Simulation summary

According to CHGNet 0.3.0 (machine-learned potential), K2BaMo2O8 in R-3m has a volume per atom of 18.2 Å³/atom. At the r2SCAN level, Lu2TaNbSe8 in P2 shows a volume per atom of 24.4 Å³/atom. At the PBE0 level, Sr4ZnCdBi4 in Cm, no. 8 shows a volume per atom of 34.9 Å³/atom. At the EAM (force field) level, Pd5Ni in P4/mmm, no. 123 shows a volume per atom of 14.2 Å³/atom. According to HSE06, HfCu5Al4 in P4/mmm has a volume per atom of 14.0 Å³/atom. At the PBEsol level, Ag2Ni5 in I4/mmm, no. 139 shows a volume per atom of 12.2 Å³/atom. At the PET-OMAD-S (machine-learned potential) level, HfTiLi in P4/nmm, no. 129 shows a volume per atom of 18.6 Å³/atom. At the PBEsol level, ZrIrCu in Cmcm, no. 63 (at 15 GPa) shows a volume per atom of 15.0 Å³/atom. In experiments on CsCdCl3 (Pm-3m), the volume is 28.12 Å³/atom (diffraction). At the B3PW91 level, cubic CsCdCl3 shows a volume per atom of 29.9 Å³/atom. According to r2SCAN, AuInSb in P4/nmm has a volume per atom of 25.1 Å³/atom. At the PBEsol level, Ti2Hf5C7 in R3m, no. 160 shows a volume per atom of 14.6 Å³/atom. When unstrained RbMgCl3 (P63/mmc) is measured, the volume is 25.54 Å³/atom (diffraction). According to PET-OMAD-S+D3(BJ) (machine-learned potential), RbMgCl3 in Pm-3m (+1% biaxial strain in the (110) plane) has a volume per atom of 23.9 Å³/atom. According to HSE06, MgBiS2Br in C2/m has a volume per atom of 24.1 Å³/atom. Experiment gives HfN (Fm-3m) a volume of 11.53 Å³/atom (diffraction). According to PBEsol, HfN in P-62m, no. 189 has a volume per atom of 12.5 Å³/atom. At the LDA level, WMo3Se7Te in P3m1 (at 4.5 GPa) shows a volume per atom of 18.6 Å³/atom. At the PET-OMAD-S (machine-learned potential) level, TiNH in F-43m, no. 216 shows a volume per atom of 8.2 Å³/atom. At the HISS level, Ti2AgAl3 in Cmmm, no. 65 shows a volume per atom of 15.9 Å³/atom. According to PET-OMat-S (machine-learned potential), WVIr2 in P4/mmm has a volume per atom of 14.6 Å³/atom. According to PET-OMat-S (machine-learned potential), VW2 in I4/mmm, no. 139 has a volume per atom of 15.2 Å³/atom. At the rVV10 level, Mo4Se3 in R-3m, no. 166 shows a volume per atom of 18.4 Å³/atom. At the LDA level, LiYS2 in I41/amd shows a volume per atom of 19.2 Å³/atom. At the LDA level, LaPdGe2Si in I4mm, no. 107 (-2% biaxial strain in the (100) plane) shows a volume per atom of 18.5 Å³/atom. At the r²SCAN+D3(BJ) level, Li2PtO3 in C2/m, no. 12 (at 5 GPa) shows a volume per atom of 8.8 Å³/atom. At the PET-OMAD-S (machine-learned potential) level, AgCuAl2Te4 in I-42m, no. 121 shows a volume per atom of 28.5 Å³/atom.